Calculated properties

rhombohedral RbLi2As (#166) | MS2 | atomic volume 25.4 Å3/atom
Mg$_{2}$CoSn (P6$_{3}$/mmc), ε_[11-20] = +1%, uniaxial | PBEsol | atomic volume 17.9 Å3/atom
In3BAsSb3 (R3m) | HSE06 | atomic volume 29.0 Å3/atom
YCo$_{4}$Sn (Cmmm) | PBEsol | atomic volume 14.8 Å3/atom
Mg$_{5}$Zn (P-62m) | vdW-DF3-opt1 | atomic volume 20.4 Å3/atom
InGaSSe (Cm), -0.75% biaxial strain in the (001) plane | r2SCAN+D3(BJ) | atomic volume 23.9 Å3/atom
NaBVO$_{4}$ (I-4) | MACE-MPA-0 (machine-learned potential) | atomic volume 12.7 Å3/atom
Rb2BaMgSb2 (P-4m2) | revTPSS | atomic volume 42.3 Å3/atom
IrW$_{3}$O$_{8}$ (Immm) | r²SCAN | atomic volume 11.1 Å3/atom
Ni$_{2}$SnSb (P-6m2), -1.2% equibiaxial strain in (0001) | PBEsol | atomic volume 16.5 Å3/atom
Sc$_{8}$Zr$_{2}$ZnIn (I4/mmm) | r2SCAN+SOC | atomic volume 23.2 Å3/atom
Ba$_{2}$MgN$_{6}$C$_{6}$O$_{6}$ (R-3) | PBEsol | atomic volume 11.2 Å3/atom; vs lab value: volume 11.37 Å³/atom (153 K, diffraction)